Calculated properties

With HSE12, we obtain for Sc2SSe2 (Immm) (under 1 GPa pressure) a calculated energy gap of 1.47 eV.
With PET-OMat-S (machine-learned potential), we obtain for Ge2SSe3 (C2) (remark: without LO-TO splitting) a highest phonon wavenumber at q = 0 (without LO–TO splitting) of 346 1/cm.
Calculations on In3GaAs3Sb (R3m) with HISS yield a calculated energy gap of 0.74 eV.
Calculations on TiPd2Sb (P4/mmm) with r2SCAN+SOC yield a DOS within ~0.2 eV of E_F of 0.544 states/eV per atom and a ⟨v_F⟩ of 3.385 10⁵ m/s.
Calculations on the Mn-Co-Ni compound Mn3CoNi2 (Pmmm) with MEAM (force field) (remark: not the ground state) yield a lowest optical phonon frequency at Γ (imaginary shown as negative) of 93.20 1/cm.
Calculations on Rb2PbF2Cl2 (I4/mmm) with SevenNet-l3i5 (machine-learned potential) yield a VRH shear modulus G of 11.19 GPa, an E_VRH of 28.66 GPa, an elastic modulus C11 of 56.41 GPa, an elastic modulus C12 of 13.89 GPa, an elastic modulus C13 of 7.59 GPa and an elastic modulus C33 of 33.28 GPa.
With HSE12s, we obtain for potassium bismuth fluoride (KBiF4) (I4_1/amd) a calculated energy gap of 6.10 eV.
With r²SCAN, we obtain for magnesium zinc nitride (Mg2ZnN2) (I4/mmm) (-1% strain applied along the [100] axis) a calculated smallest direct gap of 0.691 eV.
Calculations on calcium lead tin telluride (CaPb2SnTe4) (P4/mmm) with r²SCAN yield a m_e* of 0.17 m_0.
With r²SCAN, we obtain for Cd2Zn3S2Se3 (Imm2) (-2.25% uniaxial deformation along [010], cell otherwise fixed) a low-frequency dielectric constant of 9.3.
With PBEsol, we obtain for hexagonal close-packed Pd a DOS within ~0.2 eV of E_F of 2.385 states/eV per atom, a VRH shear modulus G of 45.16 GPa, an E_VRH of 126.2 GPa, an elastic modulus C11 of 281.3 GPa, an elastic modulus C12 of 192.2 GPa and an elastic modulus C13 of 148.2 GPa. Experimentally, Pd (Fm-3m) has a Young's modulus of 117 GPa (99.5% purity). Experimentally, Pd (fcc, Fm-3m) has a shear modulus of 43.5 GPa.
With LDA, we obtain for chalcopyrite CdGeP2 (I-42d) (-1% uniaxial strain along [001]) a calculated energy gap of 0.61 eV. When unstrained CdGeP2 (I-42d) is measured, the band gap is 1.8 eV (0 K).
With PBEsol, we obtain for lutetium vanadium oxide (LuVO4) (Cmcm) a low-frequency dielectric constant of 12.2.
Calculations on lonsdaleite Si with PBE0-1/3+SOC yield an atomic volume of 20.0 Å^3/atom. Experimentally, Si (Fd-3m) has a volume of 20.02 Å³/atom (298 K, diffraction).
Calculations on Rb2KTeH (P4/mmm) with PBEsol yield an elastic Debye temperature θ_D of 185.6 K.
With PBEsol, we obtain for Ti3NbAl4 (C2) (remark: doubtful) an electron-phonon coupling constant λ of 0.539 and an average distance an electron travels between collisions at 300 K of 1.804 nm.
Calculations on AlTe (R3m) with rev-vdW-DF2 yield a ΔE_f of -0.39 eV per atom.
With MACE-MPA-0 (machine-learned potential), we obtain for the Mg-Sr-Zn compound MgSr2Zn (Fm-3m) a longitudinal wave velocity of the polycrystalline aggregate of 3.492 km/s, an aggregate shear-wave velocity V_S of 2.088 km/s and an elastic Debye temperature θ_D of 213.7 K.
Calculations on Pb4Cd2SeS3Te2 (Cm) with MACE-MPA-0 (machine-learned potential) yield a ΔE_f of -0.47 eV per atom.
Calculations on barium lanthanum selenide (BaLa2Se4) (Fd-3m) with HSE06 yield a calculated energy gap of 3.02 eV.
With LDA, we obtain for BaGeF (R-3m) a DOS within ~0.2 eV of E_F of 0.114 states/eV per atom.
With G0W0+BSE, we obtain for AlGeO3 (P-31m) (at 10 GPa) a binding energy E_b of the lowest-energy direct exciton of 0.484 eV, an E_X (lowest bright state) of 6.528 eV and a 589 nm refractive index with excitonic contributions included of 1.798.
Calculations on BaSrSeSO8 (P3m1) with r2SCAN+D3(BJ)-ATM (remark: doubtful) yield a hole effective mass (harmonic mean over directions) of 2.789 m_0.
Calculations on B1 PbS with LC-ωPBE yield a calculated energy gap of 4.66 eV. Measurements on PbS (Fm-3m) find a band gap of 0.42 eV (NaCl type).